Q: What does HSE give for CuC4NH3I (space group P-1, #2)?
A: The calculated energy gap is 1.92 eV.
Experiment gives CuC4NH3I (P-1) a band gap of 2.28 eV (powder, diffuse reflectance).

Q: What does r2SCAN+rVV10 give for the (0001) face of SrIn3 (space group P63/mmc, #194)?
A: The workfunction is 3.24 eV.

Task: estimate the r²SCAN result for Fe2Co5Ni5 (space group C2/m, #12).
Answer: bulk modulus 210 GPa

Q: What does the study of a defect in HSE06 (with r2SCAN's lattice and size correction) give for S on Si's site in 4H-SiC (space group P63mc)?
A: The donor ionisation energy EC − ED calculated with HSE06 is 0.96 eV and the HSE06 energy separation between the deepest defect level and the nearest band edge is 1.08 eV.